DFT results

Within DFT (PBEsol), AlLiCs2As2 (#72) is found to have an atomic volume of 28 Å³/atom. Within derived from HSE06 and from r²SCAN's bands with HSE06's correction to the gap (with spin-orbit coupling), CuZnPS4 (I-4) (temperature: 300, carriers: holes, doping: 19) is found to have a calculated Eg (with SOC) of 3.32 eV. Within r²SCAN, from the optical spectrum, PtZnAl (F-43m) is found to have a Drude plasma energy ħω_p of 8.18 eV. Within DFT (PBE), BiPt2Li3 (#115) is found to have a volumetric mass density of 8.46 g/cm³, an energy relative to the most stable decomposition products of 253 meV atom⁻¹, a cohesive energy of the solid of 3.37 eV/atom and a density of states at the Fermi level of 0.42 per eV per atom. MgCN2 (#194) was studied in DFT (r2SCAN), where its ΔHf equals -0.8 eV/atom. As measured, MgCN2 (R-3m) has a formation enthalpy of -252.3 kJ/mol, or -0.6537 eV/atom. Nb2NiS5 (#63) was studied in r²SCAN+rVV10, where its ΔHf equals -1.0 eV/atom. ZnAsP (Pna21) was studied in r²SCANh, where its calculated minimum direct band gap equals 2.47 eV and its volumetric mass density equals 4.40 g/cm³. NaBeN (P63/mmc) was studied in DFT (r2SCAN), where its net spin moment equals 0.0 Bohr magnetons per atom. In2CaO4 (#227) was studied in hybrid DFT (HSE06), where its ΔHf equals -2.0 eV/atom. NaGeTaO5 (#15) was studied in hybrid DFT (HSE06), where its ΔHf equals -2.4 eV/atom. Within DFT (r2SCAN), wurtzite LiI is found to have a volumetric mass density of 3.37 g/cm³, an energy relative to the most stable decomposition products of -951 meV atom⁻¹ and a cohesive energy of the solid of 2.81 eV/atom. When LiI (Fm-3m) is measured, the density is 4.061 g/cm³ (single crystal, 298 K) and the cohesive energy is 2.8 eV per atom (from formation heats). Within DFT (r2SCAN), AcLi2RbF6 (#123) is found to have an electronic contribution to the dielectric constant from r2SCAN of 2.40. cubic PdCs2Br6 was studied in DFT (r2SCAN), where its net spin moment equals 0.0 Bohr magnetons per atom. Within DFT (r2SCAN), C15 Cr2Ti is found to have a ΔHf of 0.1 eV/atom. CaHf2N3 (P-3m1) was studied in r²SCAN+rVV10, where its net spin moment equals 0.0 Bohr magnetons per atom. Within DFT (r2SCAN), RbBr2F (#123) is found to have a volumetric mass density of 3.68 g/cm³, an energy relative to the most stable decomposition products of -2 meV atom⁻¹ and a cohesive energy of the solid of 2.54 eV/atom. baddeleyite-type NbON (P21/c) was studied in hybrid DFT (HSE06), where its calculated electronic band gap equals 2.7 eV. In experiments on NbON (P21/c), the band gap is 2.1 eV (film). Within hybrid DFT (HSE06), gamma-CuBr (F-43m) is found to have a net spin moment of 0.0 Bohr magnetons per atom. LuTiNbO6 (R3) was studied in hybrid DFT (HSE06), where its calculated minimum direct band gap equals 4.69 eV, its volumetric mass density equals 6.04 g/cm³ and its energy relative to the most stable decomposition products equals 143 meV atom⁻¹. Within HSE06, on the structure from r²SCAN, CaC4O4 (#12) is found to have an electronic contribution to the relative permittivity at the HSE06 level of 2.87. GaRbO2 (#61) was studied in DFT (r2SCAN), where its high-frequency dielectric constant ε∞ equals 3.05, its frequency of the lowest Γ-point optical mode equals 35 cm-1 and its maximum phonon frequency ω_max at Γ (with NAC) equals 802 cm-1. AlMoB MAB phase was studied in DFT (r2SCAN), where its phonon-limited resistivity at room temperature along the most conductive direction (r2SCAN) equals 12.09 μΩ-cm, its maximum-to-minimum directional resistivity ratio from the r²SCAN functional equals 6.58, its phonon-limited resistivity at 77 K from the Ziman formula (r2SCAN) equals 1.82 μΩ-cm, its r2SCAN relative temperature coefficient of the electron-phonon resistivity, d(ln ρ)/dT, at room temperature equals 0.439 % per K, its Drude relaxation time at room temperature (r2SCAN) equals 22.8 fs and its ħω_p (r²SCAN) equals 3.14 eV. Within r²SCAN+rVV10, In2SCl3 (#166) is found to have an atomic volume of 26 Å³/atom. Within r²SCAN+rVV10, AgIrO2 (R-3m) (remark: without LO-TO splitting) is found to have an ω_max(Γ) of 620 cm-1.